crystal  space group  experiment  theory  result
Ti2VO6  Pnnm  -  r²SCAN+U  B0 161 GPa
PtAg4Zn5  P4/mmm  -  r2SCAN meta-GGA  Pt-5d N(EF) per eV per Pt atom 0.19; Ag-4d N(EF) per eV per Ag atom 0.038; Zn-3d N(EF) per eV per Zn atom 0.005
Nb4Cr3Ru  Pmmm  -  r2SCAN meta-GGA  intraband plasma frequency 5.45 eV; Fermi-surface rms average of vF 5.52 ×10⁵ m/s; bulk resistivity × electron mean free path 10.0 ×10⁻¹⁶ Ω m²; smallest principal plasma frequency 4.86 eV; maximum plasma frequency 5.83 eV; ρλ product along the best axis 8.80 ×10⁻¹⁶ Ω m²
Na3Fe5O9  C2/c  volume = 12.59 Å³/atom (diffraction)  r²SCAN+U  volume per atom 12.6 Å³/atom
Sr2Mg4Au3Zn  P-4m2  -  r2SCAN meta-GGA  computed band-gap energy (incl. SOC) 0.00 eV
TbAgAs2  Pnma  -  r2SCAN meta-GGA  E_f -0.88 eV atom⁻¹
Y5Ge2Bi  I4/mcm  -  r2SCAN meta-GGA  abs(m_spin) on Y (SOC) 0.16 μB; total spin magnetic moment with spin-orbit coupling 1.97 μB per formula unit
Nd2Hf2O5S2  I4/mmm  -  r2SCAN meta-GGA  effective mass of electrons 0.56 m0
Na2NiAlO4  P2/m  -  r²SCAN+U  electron density-of-states effective mass 1.6 m0; effective density of states in the conduction band at 300 K 4.9e+19 cm⁻³; ΔE from CBM to opposite-spin CBM 1.68 eV; mh 2.2 m0; hole DOS effective mass 2.5 m0; 300 K effective density of valence-band states NV 9.9e+19 cm⁻³
RbPbBiO3  P21/m  -  HSE06 hybrid DFT  computed bandgap 2.43 eV
CaAuSn  Imm2  -  r2SCAN meta-GGA  unscreened Drude plasma frequency ħω_p 3.50 eV; smallest principal value of unscreened ħω_p 3.24 eV; position of the lowest plasmon resonance 11.57 eV; solar absorptance of an opaque sample 49 %; luminous transmittance of a 10 nm thick film 21 %; width of the hyperbolic region 0.00 eV
Li2Nd2Ge3  Cmcm  -  r2SCAN meta-GGA  density of states at the Fermi energy 0.17 per eV per atom
C8H6AgNO2  P21/c  -  r²SCAN+rVV10  effective mass of electrons 5.80 m0
Ba2PdGa3Ge4  P-4m2  -  r2SCAN meta-GGA  Ba 5p PDOS per atom integrated over occupied states 5.9; occupied Ba 5p band center relative to the Fermi level -13.79 eV; Pd 4d PDOS per atom integrated over occupied states 9.4; occupied Pd 4d band center relative to the Fermi level -2.94 eV; Ga 4s PDOS per atom integrated over occupied states 1.2; occupied Ga 4s band center relative to the Fermi level -6.77 eV
ordered SnSe0.5S0.5  P21/m  -  r²SCAN+rVV10  effective mass of electrons 0.29 m0
Rb2PaNp3O12  P1  -  HSE06 hybrid DFT  computed bandgap 3.15 eV
YCo3O6  C2/m  -  r²SCAN+U  B0 170 GPa
CrSn2F6  P-1  -  r²SCAN+U+rVV10 shifted to the HSE06 gap  long-wavelength refractive index 1.80; electronic dielectric constant 3.22; refractive index at 589 nm 1.84; optical birefringence (λ → ∞) 0.125; birefringence at 589 nm 0.157; reciprocal dispersive power 23
Sc3Cu2Al7  R-3m  -  r2SCAN meta-GGA  average QTAIM atomic volume of Sc 12.7 Å^3; average QTAIM atomic volume of Cu 22.7 Å^3; average QTAIM atomic volume of Al 16.8 Å^3
Sr3Sc(BO3)3  R-3  -  r2SCAN meta-GGA  bulk modulus divided by modulus of rigidity 1.82; speed of longitudinal sound waves 6.08 km/s; transverse sound velocity 3.42 km/s; mean sound velocity vm 3.81 km/s; TD 493 K; theoretical minimum κL 1.4 W m-1 K-1
Pt9Al2Sb  P4/mmm  -  r2SCAN meta-GGA  unscreened Drude plasma frequency ħω_p 2.40 eV; smallest principal value of unscreened ħω_p 2.02 eV; position of the lowest plasmon resonance 18.53 eV; solar absorptance of an opaque sample 41 %; luminous transmittance of a 10 nm thick film 10 %; width of the hyperbolic region 0.00 eV
Cs2NiIrO6  P-3m1  -  r2SCAN meta-GGA  mean atomic spin moment of iridium including its induced spin density 2.95 μB
CuPS4  C2/c  -  r²SCAN+rVV10  electron density-of-states effective mass 4.1 m0; effective density of states in the conduction band at 300 K 2.1e+20 cm⁻³; splitting between the lowest and second-lowest conduction bands 0.00 eV; mh 3.0 m0; hole DOS effective mass 4.4 m0; 300 K effective density of valence-band states NV 2.3e+20 cm⁻³
Cs3KZn2Br8  P-3m1  -  r²SCAN+rVV10  principal component of the electric field gradient at the potassium site -0.95 ×10²¹ V/m²; EFG asymmetry (K) 0.00; magnitude of the K quadrupole coupling constant 1.38 MHz; highest nuclear quadrupole resonance frequency of potassium 0.690 MHz; principal component of the electric field gradient at the zinc site -3.30 ×10²¹ V/m²; EFG asymmetry (Zn) 0.00
K4Y3ScS8  R-3m  -  r²SCAN+rVV10  mh* (ab plane) 0.62 m0; mh* (∥ c) 3.8 m0
Mg6RhIr2  P-3m1  -  r2SCAN meta-GGA  Rh 4d PDOS per atom integrated over occupied states 9.0; occupied Rh 4d band center relative to the Fermi level -1.89 eV; Ir 5d PDOS per atom integrated over occupied states 8.7; occupied Ir 5d band center relative to the Fermi level -2.08 eV
C16H24Cu3N2O22  P-1  -  r²SCAN+rVV10  computed minimum direct energy gap 1.11 eV
Li4CoSnO6  C2  -  r²SCAN+U  magnetization M 0.00 μ_B/atom
Ni2V8O15  C2/c  -  HSE06 hybrid DFT  max abs(m) in Ni atomic spheres 1.66 μB; max abs(m) in V atomic spheres 1.51 μB
SrCeAg2F8  Pmmm  -  r2SCAN meta-GGA  energy above hull (E_hull) 25 meV per atom; cohesive energy 4.65 eV atom⁻¹; ρ 5.36 g/cm3
NaAgZn2Cl6  C2/c  -  r²SCAN+SOC  energy separation of the spin-split valence bands 0.00 meV; spin-splitting parameter α of the valence band 0.00 eV Å; conduction-band spin splitting Δc 0.00 meV; spin-splitting coefficient α for conduction electrons 0.00 eV Å
SrRh2Sn2  P4/nmm  -  r2SCAN meta-GGA  width of the hyperbolic region 0.00 eV; absorptive part ε2 of the interband dielectric function averaged from 800 to 2500 nm 43